{"compound": "MnP-type NiSi", "space_group": "#62", "system": "-1% [001] uniaxial strain", "method": "r2SCAN+rVV10", "average volume per atom [Å³/atom]": 12, "lab value": "unstrained NiSi (Pnma): volume = 12.10 Å³/atom (diffraction)"}
{"compound": "Ni2PtCo", "space_group": "#22", "method": "PET-OMat-S (machine-learned potential)", "average volume per atom [Å³/atom]": 12}